According to r2SCAN+rVV10, Ga2HgO4 (space group No. 227) has a bulk modulus of 181 GPa.

At the r2SCAN+rVV10 with HSE06 band edges level, P63/mmc Cr2AlC(0001) on C2/c Ta2O5(100) (remark: this method failed a lab check: a barrier's change between two metals on one substrate) shows a Schottky barrier to the conduction band of 0.442 eV and a Schottky barrier to the valence band of 4.24 eV.

At the r2SCAN+rVV10 with HSE06 band edges level, Pm-3m SrTiO3(110) on P-4m2 Ga2AsP(100) [zincblende (110)], fit 4 shows a valence band step from the substrate to the film of -1.99 eV and a conduction band step from the substrate to the film of -0.413 eV.

According to r2SCAN+rVV10, the orthorhombic PdF4 (100)/orthorhombic FeSe2 (001) interface has a work of separation per unit area of 2.56 J/m^2, a minimum distance across the interface d_min of 1.75 Å and an interface dipole barrier of 4.54 eV.

According to r2SCAN+rVV10, the hexagonal Zr (10-10)/cubic SrO (100) interface has a minimum distance across the interface d_min of 2.14 Å and an interface dipole barrier of 3.19 eV.

At the DFT (r2SCAN) level, Be2Ni2CoZr (space group No. 65) shows a largest atom-resolved magnetic moment of 0.94 Bohr magnetons, a Js of 0.00 T, a magnitude of the spin polarisation P at the Fermi energy of 0.00 % and an energy advantage of parallel spin alignment over the best alternative arrangement of -23.2 meV per magnetic atom.

At the r2SCAN+rVV10 level, the tetragonal Ta2Ni (101)/cubic CaO (100) interface shows a minimum distance across the interface d_min of 2.10 Å and an interface dipole barrier of 3.54 eV.

According to r2SCAN+rVV10 with HSE06 band edges, t-ZrO2 (100) deposited on cubic BaO (100), lattice match 2 has a valence band step from the substrate to the film of -0.876 eV and a conduction band step from the substrate to the film of 1.59 eV.

At the DFT (PBEsol) level, the (110) surface of Zr3P (space group Pnma) shows a work function Φ of 3.83 eV.

According to r2SCAN with hybrid band edges, amorphous La0.6P0.4O1.9 in contact with 4H-SiC (remark: a learned potential made the glass) has a ΔEv (barrier for holes from the semiconductor into the insulator) of 1.83 eV.

At the r2SCAN+rVV10 level, the cubic NaCl (100)/tetragonal Cu2ZnGeSe4 (001) interface shows a work of separation per unit area of 0.364 J/m^2, a minimum distance across the interface d_min of 2.53 Å and an interface dipole barrier of -0.742 eV.

At the r2SCAN+rVV10 level, P63/mmc Zr2InN(0001) on P3121 GeO2(10-10) shows a minimum distance across the interface d_min of 1.97 Å.

At the r2SCAN+rVV10 level, the cubic VN (100)/orthorhombic CoAsS (010) interface shows a minimum distance across the interface d_min of 2.51 Å and an interface dipole barrier of -1.33 eV.

At the r2SCAN+rVV10 level, the tetragonal GeO2 (100)/SiC (100) (F-43m) interface, lattice match 2 shows a minimum distance across the interface d_min of 1.63 Å and an interface dipole barrier of -0.932 eV.

At the r2SCAN+rVV10 with HSE06 band edges level, hexagonal AuSn (0001)/tetragonal CuAlS2 (110) (remark: this method failed a lab check: a barrier's change between two metals on one substrate) shows a Schottky barrier to the conduction band of 1.96 eV and a Schottky barrier to the valence band of 1.18 eV.

At the r2SCAN+rVV10 level, P42/mnm RuO2(100) on I4/mcm TiSb2(110) shows a work of separation per unit area of 3.51 J/m^2, a minimum distance across the interface d_min of 1.80 Å and an interfacial contact potential of 1.02 eV.

At the r2SCAN+rVV10 with HSE06 band edges level, cubic CdSe (100) deposited on orthorhombic Sb2Se3 (100) shows a valence band step from the substrate to the film of 0.258 eV and a conduction band step from the substrate to the film of 0.307 eV.

According to r2SCAN+rVV10, the cubic TiN (100)/orthorhombic V3B4 (001) interface has a work of separation per unit area of 5.97 J/m^2, a minimum distance across the interface d_min of 1.97 Å and an interfacial contact potential of -1.26 eV.

According to r2SCAN+rVV10, P-3m1 Ag2F(10-10) on C2/m Ga2O3(100) has a minimum distance across the interface d_min of 1.99 Å and an interface dipole barrier of -0.698 eV.

According to r2SCAN+rVV10 with HSE06 band edges, Pnma CaZrO3(010) on Fm-3m BaTe(100) has a valence band step from the substrate to the film of -2.28 eV and a conduction band step from the substrate to the film of 1.31 eV.

According to r2SCAN with HSE06 band edges, Yb on Si(111) has a Schottky barrier to the conduction band of 0.327 eV and a Schottky barrier to the valence band of 0.792 eV. In experiments on Yb on Si (amorphous, a-Si:H), the Schottky barrier for holes is 0.98 eV (film, hydrogenated amorphous Si, p-type, no intentional insulating layer, dark I-V).

According to r2SCAN+rVV10, the monoclinic NbAs2 (10-1)/cubic C (111) interface, lattice match 3 has a minimum distance across the interface d_min of 1.98 Å.

At the r2SCAN+rVV10 with HSE06 band edges level, hexagonal WSe2 (0001) deposited on orthorhombic ScAlN2 (100) [wurtzite (11-20)] shows a valence band step from the substrate to the film of -0.695 eV and a conduction band step from the substrate to the film of -3.49 eV.

According to DFT (r2SCAN), Tl2Ge2O7 (space group No. 227) has a heat of formation of -1.35 eV atom⁻¹.

At the r2SCAN+rVV10 level, the hexagonal AuSn (10-11)/NaCl-type NaI (100) interface shows a minimum distance across the interface d_min of 3.12 Å and an interface dipole barrier of 0.584 eV.

At the the RPA on formation and cohesion (on r2SCAN's orbitals) level, tetragonal Al3Zr (remark: from hcp Zr) shows a formation energy E_f at the RPA level of -0.52 eV atom⁻¹. In the lab, it shows a formation enthalpy of -196 kJ/mol (Knudsen effusion).

According to r2SCAN+rVV10, the hexagonal WN (0001)/rhombohedral InF3 (01-12) interface has a minimum distance across the interface d_min of 2.04 Å and an interface dipole barrier of -0.0829 eV.

At the r2SCAN+rVV10 level, the face-centered cubic Al (110)/orthorhombic InPO4 (112) interface shows a minimum distance across the interface d_min of 1.78 Å and an interface dipole barrier of -1.12 eV.

At the r2SCAN+rVV10 level, the face-centered cubic Au (100)/monoclinic HfO2 (11-1) interface shows a minimum distance across the interface d_min of 2.19 Å and an interface dipole barrier of 0.442 eV.

At the r2SCAN+rVV10 level, the tetragonal TaO2 (100)/antifluorite K2Te (111) interface (remark: this method failed a lab check: work of separation) shows a work of separation per unit area of 0.452 J/m^2.

According to r2SCAN+rVV10, Fm-3m Rh2P(110) on Fm-3m NaCl(110), fit 3 has a minimum distance across the interface d_min of 2.62 Å and an interface dipole barrier of 1.53 eV.

At the r2SCAN+rVV10 with HSE06 band edges level, HfO2 (011) (Pbca) deposited on rhombohedral RbHoSe2 (10-14) (remark: 4f levels left out) shows a valence band step from the substrate to the film of -2.73 eV and a conduction band step from the substrate to the film of 0.717 eV.